Simulation summary

We ran MACE-MPA-0 (machine-learned potential) on rhombohedral NiPt (R-3m, rhombohedral) and found that its total energy with respect to the P4/mmm structure is 43.27 meV per atom.
When orthorhombic WTaAg2 (Imm2, orthorhombic) is calculated with DFT (PBEsol), the density of states within about 0.2 eV of the Fermi energy is 0.948 states/eV per atom and the average electron speed at the Fermi level is 2.712 10⁵ m/s.
We ran r2SCAN meta-GGA on cubic LaAlO3 (+0.75% shear strain between [110] and [001]) and found that its calculated direct gap E_g,dir is 3.982 eV. Experiment gives unstrained LaAlO3 (perovskite, R-3c) a band gap of 5.6 eV.
When CdHg3S3Se (Amm2) is calculated with PET-MAD-S 1.6 (machine-learned potential), the enthalpy of formation is -0.37 eV/atom.
When orthorhombic Ti3MoCo2 (Fmm2, orthorhombic) (+2% uniaxial strain along [100]) is calculated with DFT (PBE), the distance from Mo to its farthest first-shell neighbor is 3.180 Å and the mean transverse normal strain is -0.554 %.
We ran PET-OMAD-S (machine-learned potential) on MoRh (R-3m) (-1% biaxial strain in the (0001) plane) (remark: without LO-TO splitting) and found that its highest Γ-point phonon frequency is 188 cm⁻¹.
When monoclinic ordered NiGe0.5Si0.5 (P2_1/m, monoclinic) (+2.4% uniaxial strain along [100]) is calculated with DFT (PBEsol), the volume is 12.6 Å3/atom.
When trigonal CdZnSSe (P3m1, trigonal) (-2.4% biaxial strain in the (0001) plane) is calculated with HSE06@PBE, the calculated direct gap E_g,dir is 1.988 eV. Measurements on Cd0.5Zn0.5S0.5Se0.5 (wurtzite, P63mc) find a band gap of 2.45 eV (film, 300 K, optical transmission).
When trigonal MgCdZn2O4 (P3m1, trigonal) (-1% biaxial strain in the (0001) plane) is calculated with HSE06@PBE, the calculated direct gap E_g,dir is 1.818 eV.
When alpha-Zr is calculated with revPBE, the density of states within about 0.2 eV of the Fermi energy is 1.017 states/eV per atom and the average electron speed at the Fermi level is 2.895 10⁵ m/s.
We ran DFT (PBE) on monoclinic WGeSiO6 (P2, monoclinic) and found that its minimum first-shell distance around Si is 1.637 Å and its distance from Si to its farthest first-shell neighbor is 1.642 Å.
When rhombohedral LiAlS2 (R3m, rhombohedral) (on the lattice of LiAlSe2) is calculated with PBE+D3(BJ), the CBM effective mass is 0.27 mₑ.
When ScInO3 (R3c) (at 3 GPa) is calculated with DFT (PBEsol), the minimum optical phonon frequency ω_min at the Γ point (imaginary modes negative) is 143.7 cm⁻¹, the relative permittivity ε_r (electronic contribution, averaged over directions) is 4.771, the directionally averaged long-wavelength refractive index is 2.184 and the Δn (n_e − n_o) is -0.072.
When tetragonal TiCrN2 (P4/mmm, tetragonal) (on the lattice of TiMoN2) is calculated with DFT (PBE), the mean distance to the closest neighbouring atom is 2.141 Å and the average Cr-site bond length (6 nearest neighbors) is 2.145 Å.
When orthorhombic ordered Ta0.25Nb0.75P (Cmmm, orthorhombic) is calculated with PET-OMat-S (machine-learned potential), the enthalpy of formation is -0.55 eV/atom.
When orthorhombic SiO2 (Ima2, orthorhombic) (+2% biaxial strain in the (001) plane) is calculated with CHGNet 0.3.0 (machine-learned potential), the volume is 19.3 Å3/atom. In the lab, unstrained SiO2 (P3221) shows a volume of 13.03 Å³/atom (diffraction).